We ran r²SCAN+D4 on Ta3Te2 [I4/mmm] and found that its calculated density is 11.72 g cm⁻³, its energy above the convex hull of competing phases is 25 meV/atom and its density of states at the Fermi level is 0.46 per eV per atom.
In the lab, Mg2GeO4 (spinel, Fd-3m) shows an optical gap of 5.1 eV (film, spectroscopic ellipsometry). We ran r²SCAN on magnesium orthogermanate (Mg2GeO4) [P4122] and found that its calculated E_gap is 4.60 eV.
We ran RPBE against the same structure relaxed again on Ga7Ni3 [Im-3m] (compare: structure) and found that its RPBE energy relative to the lower-energy structure reported for its trial is -3 meV/atom.
When wurtz-stannite Ag2GeHgS4 is calculated with r²SCAN, the ion-clamped dielectric constant (r²SCAN) is 7.39.
In the lab, As2BaZn2 (tetragonal ThCr2Si2-type (beta), I4/mmm) shows a band gap of 0.23 eV (ceramic, four-probe dc conductivity). When As2BaZn2 [P-3m1] is calculated with r²SCAN, the calculated E_gap is 0.52 eV.
When AsCePd(10-12) [P63/mmc] is calculated with r²SCAN, the non-dissociative CO2 adsorption energy with the r2SCAN functional is -1.62 eV.
We ran r²SCAN+U on NbO32Ti7V16 [I-42m] and found that its calculated density is 4.67 g cm⁻³ and its energy above the convex hull of competing phases is 19 meV/atom.
We ran r²SCAN+rVV10 on AgGaS5Zn3 [P1] and found that its net magnetic moment μ is 0.00 μ_B/atom.
We ran r²SCAN on CuSn6Ti10 [P-31m] and found that its K_0 is 112 GPa.
When hexagonal gadolinium indate is calculated with r²SCAN+rVV10, the K_0 is 158 GPa.
When ordered Hf0.5Ti0.5Ru [Fm-3m] is calculated with r²SCAN, the K_0 is 217 GPa.
We ran r²SCAN+rVV10 on Bi24CuSb7Te48 [Cm] and found that its calculated E_gap is 0.00 eV.
When Ga(P) in AgP15 [P-1] is calculated with the study of a defect (r²SCAN+rVV10, against HSE06's band edges), the defect formation energy at mid-gap under the most favorable growth conditions is 1.40 eV.
Experiment gives Ni (Fm-3m) a product of resistivity and mean free path of 18.3 10⁻¹⁶ Ω m² (film, 295 K, by Fuchs' model, Fuchs-Sondheimer fit of resistivity against thickness). We ran r²SCAN on nickel (Ni) and found that its degree of current spin polarization (negative when minority-spin dominated) is 15 %, its smallest principal plasma frequency is 7.81 eV, its largest principal value of the plasma frequency tensor is 7.81 eV, its resistivity × mean free path (ρλ) is 4.4 10⁻¹⁶ Ω m², its best-axis ρλ product is 4.4 10⁻¹⁶ Ω m² and its ρλ along the worst axis is 4.4 10⁻¹⁶ Ω m².
When Fe6Nb7 μ phase is calculated with r²SCAN, the net magnetic moment μ is 0.00 μ_B/atom.
When CuGa2Ti [P4/mmm] is calculated with r²SCAN+rVV10, the cell volume per atom is 14.1 Å³/atom.
When Ga3W(NO2)4(NO3)16 [P1] is calculated with r²SCAN (remark: the magnetic order is undecided), the highest magnetic moment on any atom is 0.96 Bohr magnetons, the magnetisation μ_0M is 0.01 T and the lowest energy among non-FM spin configurations, referenced to FM is 0.0 meV per magnetic atom.
When Mg2WO5 [Cmcm] is calculated with HSE06, the calculated E_gap is 4.00 eV.
When Co2Hf2Zn(013) [Immm] is calculated with r²SCAN, the WF is 3.93 eV.
We ran r²SCAN, against HSE06's band edges on Pt(B) in zinc-blende boron phosphide [F-43m] and found that its E_C − E_D is 0.98 eV, its defect acceptor level above the valence band edge is 1.63 eV and its deepest defect level measured from the nearest band edge is 0.98 eV.
We ran the study of doping limits (r²SCAN, against HSE06's band edges) on ordered Mg0.5Cd0.5SiP2 [I-4] and found that its p-type doping limit above the VBM is 0.25 eV and its CBM energy minus n-type Fermi-level pinning energy is -0.21 eV.
When F6IrRb2 [P-3m1] is calculated with r²SCAN, the net magnetic moment μ is 0.00 μ_B/atom.
When BaPd2Zn2(103) [I4/mmm] is calculated with RPBE (remark: on (103)), the dissociative adsorption barrier of gas-phase O2 (RPBE) is 0.00 eV.
We ran r²SCAN on the (001) surface of PrInO3 [Pnma] and found that its surface energy γ is 1.33 J/m^2.